Calculated properties

crystal & space group & system & functional & remark & atomic volume [Å³/atom] & measured \\
\hline
ordered Si₀.₅Ge₀.₅ & No. 8 & under uniaxial strain of -1.5% in the [100] direction & PET-OMat-S (machine-learned potential) & - & 21.8 & - \\
ordered Al₀.₅Ga₁.₅O₃ & No. 8 & - & GFN1-xTB (tight binding) & - & 11.1 & - \\
CoNiSnSi & No. 99 & (001) biaxial strain, ε = -1.5% & AM05 & - & 13.4 & - \\
Sr₃CdFe₂O₆ & No. 12 & - & DFT (PBE) & - & 14.5 & - \\
Zr2TiO6 & P-3m1 & - & SevenNet-l3i5+D3(BJ) (machine-learned potential) & - & 10.6 & - \\
Sc₂In₃Ga₃O₁₂ & No. 146 & - & MACE-MPA-0 (machine-learned potential) & - & 11.7 & - \\
CdMgSSe & No. 156 & - & PBE+D3(BJ) & - & 25.3 & - \\
Al₃As₂Sb & No. 156 & - & MACE-MPA-0 (machine-learned potential) & - & 25.2 & - \\
ordered Hf₀.₅Zr₀.₅O₂ & No. 7 & - & vdW-DF2 & - & 12.5 & - \\
LiAgH₂O₂ & No. 28 & under an applied pressure of 6 GPa & PET-MAD-S 1.6 (machine-learned potential) & doubtful & 8.3 & - \\
PdNi₃Si₄ & No. 6 & - & PET-OMat-S (machine-learned potential) & - & 12.9 & - \\
Y₂AlSi₂ & No. 71 & under uniaxial strain of +1.5% in the [010] direction & r2SCAN meta-GGA & - & 20.5 & unstrained Y2AlSi2 (Immm): volume = 20.17 Å³/atom (diffraction) \\
CuZn₃Sn₂ & No. 25 & (100) biaxial strain, ε = +1.5% & DFT-LDA & - & 18.5 & - \\
B82 Ni₂In & - & under an applied pressure of 2 GPa & PET-MAD-S 1.6 (machine-learned potential) & - & 13.4 & Ni2In (P63/mmc) at ambient pressure: volume = 13.56 Å³/atom (diffraction) \\
PbSiGe₂ & No. 156 & (0001) biaxial strain, ε = +0.8% & DFT (PBE) & - & 27.6 & - \\
TiMo₃ & No. 223 & - & DFT (PBEsol) & - & 15.5 & - \\
YAl₃N₄ & No. 12 & - & PET-OMat-S (machine-learned potential) & - & 10.4 & - \\
ErS & No. 194 & - & DFT (PBE) & - & 22.3 & ErS (Fm-3m): volume = 20.15 Å³/atom (diffraction) \\
SrCu2N2 & P2/m & -1.5% biaxial strain in the (010) plane & DFT (PBE) & - & 14.0 & - \\
Ba₂HfTiTe₆ & No. 164 & under an applied pressure of 3 GPa & PET-OMAD-S (machine-learned potential) & - & 29.3 & - \\
NaYAsBr & No. 160 & under an applied pressure of 2 GPa & r2SCAN meta-GGA & - & 25.7 & - \\
ZrCoCuAs & No. 141 & - & DFT (PBE) & - & 14.9 & - \\
Si₆O & No. 163 & - & DFT (PBE) & - & 13.3 & - \\
HgTe & No. 186 & - & PET-OMat-S (machine-learned potential) & - & 37.0 & HgTe (F-43m): volume = 34.01 Å³/atom (diffraction) \\
perovskite CsCdF₃ & - & (111) biaxial strain, ε = +3% & DFT (PBEsol) & - & 18.2 & - \\
ordered Ga₀.₅Al₁.₅O₃ & No. 146 & - & SevenNet-l3i5 (machine-learned potential) & - & 9.1 & - \\
LiAuTaCl6 & R3 & at 1 GPa & rev-vdW-DF2 & - & 22.0 & - \\
AuCuSn₈ & No. 21 & under uniaxial strain of +1% in the [100] direction & MACE-MPA-0 (machine-learned potential) & - & 25.5 & - \\
cubic perovskite BaNbO3 & Pm-3m & - & DFT (PBE) & - & 14.0 & volume = 13.18 Å³/atom (diffraction) \\
K₂WCuF₆ & No. 225 & - & DFT (PBE) & doubtful & 15.9 & - \\
InSc₅N₆ & No. 8 & - & r2SCAN meta-GGA & - & 13.7 & - \\
InBiS₂ & No. 187 & under an applied pressure of 3 GPa & DFT (PBE) & - & 27.8 & - \\